crystal; space group; system; theory; remark; result; experiment
Au1 Th1; Cmcm; biaxial ε_∥ = +1.5%, (001) plane; DFT (LDA); -; "DOS near E_F (about ±0.2 eV) 1.128 states/eV per atom; Fermi velocity averaged over the Fermi surface 3.202 10⁵ m/s"; -
GaB5N5P; P3m1; -; DFT (LDA); -; DOS near E_F (about ±0.4 eV) 0.136 states/eV per atom; -
CuAu-ordered Ga0.5Al0.5As; -; -; DFT-PBE; -; theoretical min. direct gap 0.849 eV; -
In3PSb2; Imm2; -0.75% uniaxial strain along [100]; DFT-PBEsol; -; "a-axis length 4.425 angstrom; lattice parameter b 13.38 angstrom; c-axis lattice parameter 6.316 angstrom; mass per unit volume 5.496 g/cm^3; avg. NN distance r_NN 2.640 angstrom; shortest Sb–neighbor distance in the first coordination shell 2.793 angstrom"; -
copper dialuminide; I4/mmm; -; DFT-PBEsol; -; incompressibility 104 GPa; CuAl2 (I4/mcm): bulk modulus 117 GPa (powder, equation of state fit)
Li3In2CoO6; C2/m; -; DFT-r2SCAN; doubtful; CBM effective mass 2.06 m₀; -
platinum; -; -; DFT-PBE; -; "DOS near E_F (about ±0.2 eV) 1.856 states/eV per atom; Fermi velocity averaged over the Fermi surface 4.092 10⁵ m/s; VRH shear modulus G 55.95 GPa; Young's modulus (Voigt–Reuss–Hill average) 156.2 GPa; elastic stiffness coefficient c11 307.4 GPa; elastic stiffness coefficient c12 221.5 GPa"; shear modulus 60.9 GPa (fcc), Young's modulus 168 GPa (293 K), C11 358 GPa (extrapolated to 0 K), C12 250.7 GPa (fcc, 298 K)
CdHgZn2S4; P3m1; -1.2% biaxial strain in the (0001) plane; SevenNet-0 (machine-learned potential); -; minimum optical phonon frequency ω_min at the Γ point (imaginary modes negative) 31.73 cm^-1; -
Sr3FeMoO7; I4mm; -; DFT-PBE; doubtful; net magnetization 0.27 μB/atom; -
HfNiAl; P-62m; -; DFT-PBE; -; DOS near E_F (about ±0.2 eV) 0.432 states/eV per atom; -
Sn1 Zr3; Fm-3m; -; DFT-r2SCAN; -; "DOS near E_F (about ±0.2 eV) 1.505 states/eV per atom; Fermi velocity averaged over the Fermi surface 2.278 10⁵ m/s"; -
Ge2 Pd1 Pt5 Si1; Amm2; +3% strain applied along the [010] axis; PET-OMat-S (machine-learned potential); -; "E_strain 4.581 meV/atom; tension-positive uniaxial stress 3.131 GPa"; -
LaYAl2O6; R32; -; WC; -; theoretical band gap E_g 4.49 eV; -
TaSiC2; P-4m2; -; LAK; -; formation energy 0.17 eV per atom; -
InGa3N4; Cm; +3% biaxial strain in the (100) plane; DFT-PBEsol; -; "E_strain 23.23 meV/atom; mean in-plane stress σ_∥ (positive = tensile) 9.563 GPa"; -
Li2SbVO6; R-3; on the lattice of Li2SbNbO6; vdW-DF-C09; -; theoretical min. direct gap 1.752 eV; -
Al3 As2 P1; P3m1; biaxial ε_∥ = -2.4%, (0001) plane; DFT-r2SCAN; -; "E_strain 15.28 meV/atom; mean in-plane stress σ_∥ (positive = tensile) -4.713 GPa"; -
Ga1 In5 N5 Sb1; P3m1; -; PET-MAD-S 1.6 (machine-learned potential); -; "elastic stiffness coefficient c11 158.2 GPa; elastic stiffness coefficient c12 75.64 GPa; elastic stiffness coefficient c13 27.90 GPa; elastic stiffness coefficient c33 66.29 GPa; elastic stiffness coefficient c44 -22.40 GPa"; -
C5 Si4 Ta1; P3m1; -; GFN1-xTB (tight binding); -; average volume per atom 11.8 Å³ per atom; -
Bi2 Ge1 I2 Sb2; R-3m; biaxial ε_∥ = -2.4%, (0001) plane; rev-vdW-DF2; -; theoretical band gap E_g 0.27 eV; -
Au1 Cu1 Sb2; Cmmm; -; DFT (LDA); -; DOS near E_F (about ±0.2 eV) 0.395 states/eV per atom; -
BiSbS3; -; sheet; DFT-PBEsol; doubtful; electron affinity (EA) 5.33 eV; -
C3 Si2 Sn1; P3m1; -; GW (G0W0@PBE); -; theoretical min. direct gap 3.152 eV; -
CaZn2P2; P-3m1; +1% biaxial strain in the (0001) plane; DFT-PBEsol; -; "hole conductivity effective mass (directional harmonic mean) 0.250 m₀; E_strain 1.858 meV/atom; mean in-plane stress σ_∥ (positive = tensile) 1.739 GPa"; -